DFT results

Calculations on Ba2TiSnO6 in P4/mmm, tetragonal ([001], [110] shear strain component = +5.4%) with DFT (PBEsol) yield a mean electron effective mass of 0.40 m_e.
Calculations on RbCaSbBr6 in P312, trigonal with HSE06 hybrid DFT yield a bulk modulus of 11 GPa.
Calculations on C20H20F6O4PS12 in P-1, triclinic (+1.5% [010] uniaxial strain) with r²SCAN+D4 yield a volume of 11.9 Å³/atom. When unstrained C20H20F6O4PS12 (P-1) is measured, the volume is 12.20 Å³/atom (293 K, diffraction).
Calculations on Mg2Zn4Se5Te in Cm with DFT (PBEsol) yield a volume of 24.6 Å³/atom.
With r2SCAN meta-GGA, we obtain for HfV2C2 in C2, monoclinic a density of states within about 0.4 eV of the Fermi level of 0.528 states/eV per atom and an energy relative to the Immm order of 156.8 meV/atom.
With HSE06 hybrid DFT, we obtain for TaPt2Ni in I4/mmm, tetragonal a formation energy of -0.77 eV/atom.
Calculations on cubic perovskite SmNiO3 (initial structure: P4/mmm) with rVV10+U+SOC (remark: doubtful: it includes the strain energy of another functional's geometry) yield an energy relative to the Pm-3m structure of -0.03 meV/atom.
Calculations on NiCdF6 in R-3, rhombohedral with r2SCAN meta-GGA (remark: doubtful) yield a hole mass (harmonic mean over directions) of 4.210 m_e.
With rev-vdW-DF2, we obtain for SnPtO4 in Cmmm, orthorhombic (+0.75% (100) biaxial strain) an energy relative to the unstrained cell of 1.921 meV/atom and a mean in-plane stress, positive in tension of 3.848 GPa.
Calculations on SrNi2Ge2 in I4/mmm, tetragonal with HSE06 hybrid DFT yield a volume of 18.0 Å³/atom.
Calculations on NbMoSe4 in R3m, rhombohedral (at 8 gigapascals) with r²SCAN+rVV10 yield a density of states within about 0.4 eV of the Fermi level of 0.349 states/eV per atom.
With DFT (PBEsol), we obtain for AgSO3 in P21/m, monoclinic a volume of 12.3 Å³/atom.
With HSE06 hybrid DFT, we obtain for K2TaNbO6 in Cm, monoclinic (+2% [001] uniaxial strain) (remark: doubtful) a mean electron effective mass of 0.58 m_e.
With DFT (PBEsol), we obtain for Li8TeSe3O16 in P2, monoclinic a median energy of the optical transitions of 8.907 eV.
With HSE06+D3(BJ), we obtain for BiTeF in P63mc, hexagonal a formation energy of -1.12 eV/atom.
With r2SCAN meta-GGA, we obtain for Co4PtNi4 in I4/mmm, tetragonal (+1.2% [100] uniaxial strain) a lattice constant c of 3.540 Å, a density of 10.91 g/cm³, a mean distance to the nearest neighbour of 2.429 Å, a shortest distance from Ni to its first shell of neighbours of 2.430 Å, a longest distance from Ni to its first shell of neighbours of 2.625 Å and a mean transverse strain of -0.362 %.